Computed values

- monoclinic Cr1 K1 P2 S3 Se4 (space group #5): r²SCAN+rVV10 energy above hull 4 meV/atom, cohesive energy 3.49 eV/atom, density 3.40 g/cm³
- CaTi2O4-type magnesium aluminium oxide: r2SCAN bulk modulus 218 GPa [expt.: bulk modulus = 219 GPa (powder, synchrotron X-ray diffraction in a diamond anvil cell)]
- Sc2Ru3Al (space group P63/mmc): r2SCAN site moments (Sc) -0.14 μB, site moments (Ru) 0.80 μB
- Pt7Cu (space group Fm-3m): r2SCAN absorption of a small sphere in water (400 to 700 nm) 12 μm²/μm³, absorption of a small sphere in water (700 to 1350 nm) 2.0 μm²/μm³
- Y5Pd4Al (space group P4/mmm): r2SCAN nearest neighbours (Y–Pd) 3.01 Å, nearest neighbours (Y–Al) 3.14 Å
- monoclinic Mn8 Nb3 Ti1 (space group #8): r2SCAN states at the Fermi level per eV per atom of its element (Ti 3d) 0.72, states at the Fermi level per eV per atom of its element (Nb 4d) 0.76, states at the Fermi level per eV per atom of its element (Mn 3d) 0.51
- K2LiCoH6 (space group P-3m1): r2SCAN electron density of states mass 2.4 m_e, effective density of conduction states at 300 K 9.5e+19 per cm³, distance to the next conduction band 0.46 eV, distance to the next valence band 0.00 eV
- Pd7P2Te (space group I4/mmm): r2SCAN shear modulus 28.1 GPa, Young's modulus 79.4 GPa, Poisson ratio 0.41, density 9.74 g/cm³, hydrostatic bulk modulus 152 GPa, universal anisotropy index 1.4
- cubic C1 La3 Tl1 (space group #221): r2SCAN field gradient Vzz (La) -32.8 ×10²¹ V/m², field gradient's asymmetry (La) 0.00, quadrupole coupling size (La) 163 MHz, highest NQR line (La) 35.0 MHz, field gradient Vzz (Tl) 0.00 ×10²¹ V/m², field gradient Vzz (C) 0.00 ×10²¹ V/m²
- hexagonal Fe6 Lu1 Sn6 (space group #191): r2SCAN mean Bader basin volume (Lu) 15.1 Å³, mean Bader basin volume (Fe) 13.5 Å³, mean Bader basin volume (Sn) 21.5 Å³
- HfGaAl6 (space group Cmmm): r2SCAN elastic constant (C11) 150 GPa, elastic constant (C12) 74.9 GPa, elastic constant (C13) 83.0 GPa, elastic constant (C22) 174 GPa, elastic constant (C23) 40.1 GPa, elastic constant (C33) 135 GPa
- Sc4CoRh3 (space group P4/mmm): r2SCAN volume 16 Å³ per atom
- calcium scandium silicate garnet: r2SCAN distance to the next valence band 0.00 eV
- triclinic C28H30O2S2 (space group #2): r²SCAN+rVV10 volume 9 Å³ per atom [expt.: volume = 9.95 Å³/atom (293 K, diffraction)]
- cubic As1 Au1 Mg1 (space group #216): r2SCAN wavelength (dip in reflectance) 580 nm, reflectance (dip in reflectance) 34 %
- YIr2Al10 (space group Cmcm): r2SCAN (remark: metallic, and in good metals electrons carry most of the heat) bulk over shear modulus 1.60, longitudinal sound speed 6.36 km/s, transverse sound speed 3.71 km/s, mean sound speed 4.12 km/s, Debye temperature 486 K, minimum lattice thermal conductivity 1.2 W/(m K)
- tetragonal Ba2 Cu1 O6 Pu1 (space group #87): HSE06 calculated least direct gap 2.83 eV, calculated band gap with spin-orbit coupling 2.69 eV
- rhombohedral As3 Ge1 La8 Te4 (space group #166): r²SCAN+rVV10 unscreened plasma energy of free electrons 3.47 eV, least unscreened plasma energy over polarisations 3.22 eV, lowest plasmon 1.10 eV, width of clear window above plasmon 0.00 eV, sunlight absorbed by an opaque piece 67 %, daylight through a 10 nm film 56 %
- orthorhombic Co1 Pd2 (space group #71): r2SCAN states at the Fermi level per eV per atom of its element (Co 3d) 0.87, states at the Fermi level per eV per atom of its element (Pd 4d) 0.32
- rhombohedral K1 O2 Y1 (space group #166): HSE06 calculated least direct gap 5.81 eV, calculated band gap with spin-orbit coupling 5.60 eV
- tetragonal Co1 Cu1 Ni4 (space group #123): r2SCAN bulk modulus 211 GPa
- CuTaO3 (space group C2/m): r2SCAN mean Bader charge (Cu) 0.68 e, mean Bader charge (Ta) 3.01 e, mean Bader charge (O) -1.23 e
- hexagonal Cu1 Sn1 Y1 (space group #186): r2SCAN nearest neighbours (Cu–Sn) 2.69 Å, nearest neighbours (Y–Cu) 2.91 Å
- rhombohedral Ni9 Sc1 Y2 (space group #166): r2SCAN net magnetic moment 0.2 μB per atom